Calculated properties

In the lab, unstrained CoSi2 (Fm-3m) shows a volume of 12.87 Å³/atom (diffraction). At the HSE06 level, CaF2-type CoSi2 (biaxially strained by +1% in the (001) plane) shows a cell volume per atom of 12.5 Å3/atom.
According to r2SCAN+D3(BJ), ZnCd2MgSe4 (#8) has a formation energy from the elements of -0.92 eV per atom.
At the r2SCAN+SOC level, V2ZrC2 (#71) shows a cell volume per atom of 12.3 Å3/atom.
According to DD-RSH-CAM, SrBa2Li3P3 (#155) has a calculated band gap Eg of 1.55 eV.
Experiment gives Al0.5Ga0.5N (alloy, P63mc) an electronic permittivity of 4.4 (film, in the basal plane, infrared ellipsometry). According to PBEsol, ordered Al0.5Ga0.5N (#160) (biaxially strained by +0.8% in the (0001) plane) has a lowest optical-branch frequency at the BZ center (negative for an imaginary mode) of 113.6 1/cm, a direction-averaged optical dielectric constant of 5.272, a zero-frequency electronic refractive index (directional average) of 2.296 and a ne − no of -0.021.
At the PBEsol level, InLaF6 (#225) (ε_biax = +2% in the (001) plane, all other strains zero) shows a low-frequency dielectric constant of 6.5.
According to PET-OMat-S (machine-learned potential), Te (#152) has a lowest optical-branch frequency at the BZ center (negative for an imaginary mode) of 77.76 1/cm.
In experiments on unstrained Li3N (P6/mmm), the volume is 11.36 Å³/atom (diffraction). According to r²SCAN, Li3N (#221) (+1% uniaxial deformation along [001]) has a cell volume per atom of 14.6 Å3/atom.
At the rSCAN level, GaNb (#63) (ε_biax = -1.5% in the (010) plane, all other strains zero) (remark: doubtful: the average over energy may be far from the value at the Fermi level itself, and can even change the other way) shows an electronic density of states near the Fermi level (within about 0.2 eV) of 0.238 states/eV per atom.
At the HSE06 level, Li2RbCsSe2 (#99) shows a calculated lowest direct bandgap of 3.483 eV.
According to PBEsol, Hf2N (P-3m1) has a formation energy from the elements of -1.33 eV per atom.
At the GW (G0W0@HSE06) level, TiK3NaS4 (#215) (cell parameters taken from NaAg3TiS4) shows a calculated lowest direct bandgap of 3.502 eV.
According to r²SCAN, FeCd2Ag (P4/mmm) has a K0 of 92 GPa.
According to r²SCAN, HfZnCu2Se4 (#82) has a calculated band gap Eg of 1.28 eV.
According to HSE06, ordered Mg0.75Hg0.25O (#44) has a calculated lowest direct bandgap of 2.492 eV.
According to SevenNet-l3i5 (machine-learned potential), Pd3Cs2Se4 (#69) has a lowest optical-branch frequency at the BZ center (negative for an imaginary mode) of 33.57 1/cm.
According to r²SCAN, Ti4W3Ta2 (#164) has a cell volume per atom of 16.5 Å3/atom.
At the MACE-MPA-0 (machine-learned potential) level, CrVZr2 (#166) shows a cell volume per atom of 18.0 Å3/atom.
Experiment gives Ni3Sn4 (C2/m) a volume of 17.86 Å³/atom (diffraction). At the PET-OMat-S (machine-learned potential) level, Ni3Sn4 (C2/m) shows a cell volume per atom of 18.2 Å3/atom.
At the SOGGA11-X level, Ga4P3Bi (#215) shows a calculated lowest direct bandgap of 2.234 eV.
According to HSE06, stannite Cu2ZnSiTe4 (I-42m) (at 1.5 GPa) (remark: without LO-TO splitting) has a highest phonon wavenumber at q = 0 (without LO–TO splitting) of 374 1/cm.
At the HSE12s level, Sc3SiO (#221) shows a calculated band gap Eg of 0.00 eV.
As measured, InP (P63mc) has a band gap of 1.42 eV (nanostructure, 300 K, photoluminescence). At the WC level, wurtzite InP (P63mc) (+1.5% uniaxial strain along [1-100]) shows a calculated lowest direct bandgap of 0.540 eV.
At the PBEsol level, Cu3AsTe4 (#121) (-1% uniaxial deformation along [100]) shows a cell volume per atom of 25.8 Å3/atom.